Calculated properties

With G₀W₀@r²SCAN, we obtain for hexagonal lanthanum oxysulfide (P-3m1, no. 164) (at the r²SCAN equilibrium geometry) a calculated band gap of 4.68 eV.
With DFT-PBE, we obtain for α-strontium orthophosphate (R-3m, no. 166) a volume of 13.2 Å³/atom. Experimentally, Sr3(PO4)2 (R-3m) has a volume of 12.76 Å³/atom (diffraction).
With DFT-r2SCAN, we obtain for Na2Ti2As2O (I4/mmm, no. 139) a lattice constant a of 4.065 Å and a lattice constant c of 15.218 Å. As measured, it has a = 4.07, c = 15.288 Å (anti-K2NiF4 type).
With B3LYP, we obtain for layered lithium cobaltate (remark: without LO-TO splitting) a top optical phonon of 612 cm-1. When it is measured, the highest zone-centre phonon is 594 cm⁻¹ (powder, Raman mapping).
With rev-vdW-DF2, we obtain for Ba2B10O17 (P-1) a volume of 10.7 Å³/atom. Experiment gives it a volume of 10.64 Å³/atom (296 K, diffraction).
With r²SCAN-L, we obtain for Tl3AsS4 (Pnma) an energy of formation of -0.40 eV/atom.
Calculations on GdPdBi (F-43m, no. 216) with B3LYP yield an isotropic shear modulus of 34.9 GPa, an isotropic Young's modulus of 90.4 GPa, an isotropic Poisson's ratio of 0.296, an elastic constant C11 of 117 GPa, an elastic constant C12 of 52.3 GPa and an elastic constant C13 of 52.3 GPa. Experimentally, GdPdBi (F-43m) has a Young's modulus of 102 GPa (half-Heusler, polycrystal, spark plasma sintered, PEM).
Calculations on strontium hafnate (SrHfO3) (Pnma, no. 62) (at the r²SCAN equilibrium geometry) with QSGW with the vertex yield a calculated band gap of 7.53 eV. When SrHfO3 (Pnma) is measured, the band gap is 6.1 eV (film, spectroscopic ellipsometry).
Calculations on Cs2KMnF6 (Fm-3m, no. 225) with r²SCAN+D3 yield a bulk modulus of 41 GPa.
Calculations on sodium trititanate (Na2Ti3O7) (P2_1/m, no. 11) with revPBE+D3 (remark: without LO-TO splitting) yield a top optical phonon of 896 cm-1.
Calculations on wurtzite zinc(II) sulfide with DFT (LDA) yield an energy of formation of -0.84 eV/atom. Experiment gives ZnS (sphalerite, F-43m) a formation enthalpy of -202.9 kJ/mol (298 K).
With DFT-PBEsol, we obtain for B3 aluminum antimonide an isotropic shear modulus of 29.1 GPa, an isotropic Young's modulus of 74.0 GPa, an isotropic Poisson's ratio of 0.271, an elastic constant C11 of 80.8 GPa, an elastic constant C12 of 40.3 GPa and an elastic constant C13 of 40.3 GPa. Measurements on AlSb (F-43m) find a shear modulus of 31.1 GPa (zincblende, isotropic polycrystal average), a Young's modulus of 79.4 GPa (zincblende, isotropic polycrystal average), a Poisson's ratio of 0.268 (isotropic average of measured elastic constants), a C11 of 87.69 GPa (zinc blende, 300 K) and a C12 of 44.25 GPa (zincblende, 300 K).
With r²SCANh, we obtain for wakefieldite-(Nd) (neodymium vanadate) a volume of 14.4 Å³/atom. Experiment gives it a volume of 14.39 Å³/atom (diffraction).
Calculations on thorium oxide (ThO2) (Fm-3m, no. 225) with rev-vdW-DF2 yield an elastic constant C33 of 358 GPa, an elastic constant C44 of 75.3 GPa and an elastic constant C66 of 75.3 GPa. In experiments on it, the C44 is 79.7 GPa (fluorite, single crystal, 300 K, ultrasonic pulse-echo).
With RPBE, we obtain for rock-salt potassium iodide an isotropic shear modulus of 4.82 GPa, an isotropic Young's modulus of 12.1 GPa, an isotropic Poisson's ratio of 0.257, an elastic constant C11 of 17.1 GPa, an elastic constant C12 of 3.9 GPa and an elastic constant C13 of 3.9 GPa. Experiment gives KI (Fm-3m) a shear modulus of 6.2 GPa (cubic), a Young's modulus of 14 GPa, a Poisson's ratio of 0.29 (isotropic average of measured elastic constants), a C11 of 27.4 GPa (single crystal) and a C12 of 4.5 GPa (NaCl type, single crystal, 298 K).
Calculations on K2O2 (Cmce) with DFT-PBE yield an energy of formation of -1.05 eV/atom. Experiment gives it a formation enthalpy of -495.8 kJ/mol (298 K).
With BEEF-vdW, we obtain for LaAu2Ge2 (I4/mmm, no. 139) a lattice constant a of 4.512 Å and a lattice constant c of 10.758 Å. As measured, it has a = 4.422, c = 10.45 Å (ThCr2Si2-type tetragonal, 300 K, powder XRD).
With HSE06+D3, we obtain for manganese bismuth telluride (Bi2MnTe4) (R-3m, no. 166) (remark: D3 may have made this false) an isotropic shear modulus of 26.7 GPa, an isotropic Young's modulus of 67.1 GPa, an isotropic Poisson's ratio of 0.255, an elastic constant C11 of 86.5 GPa, an elastic constant C12 of 26.2 GPa and an elastic constant C13 of 31.7 GPa.
With SCAN, we obtain for chalcopyrite zinc tin phosphide (I-42d, no. 122) (remark: without LO-TO splitting) a top optical phonon of 356 cm-1.
With rVV10, we obtain for BeAl2O4 (Pnma) an energy of formation of -3.14 eV/atom. Measurements on BeAl2O4 (Pnma) find a formation enthalpy of -3.4032 eV/atom (chrysoberyl, 298 K).
Calculations on KTaO3 (Pm-3m) with vdW-DF-cx yield a lattice constant a of 3.994 Å. Experiment gives KTaO3 (Pm-3m) a = 3.99 Å (cubic perovskite, 298 K).
With optB86b-vdW, we obtain for cubic potassium manganese trifluoride an energy of formation of -2.70 eV/atom.
Calculations on stibnite (antimony(III) sulfide) with vdW-DF2 yield a calculated least direct gap of 1.30 eV. Experiment gives Sb2S3 (Pnma) a smallest direct gap of 1.72 eV (single crystal, optical absorption).
With DFT-PBE, we obtain for caesium carbonate (Cs2CO3) (P2_1/c, no. 14) a calculated least direct gap of 3.13 eV.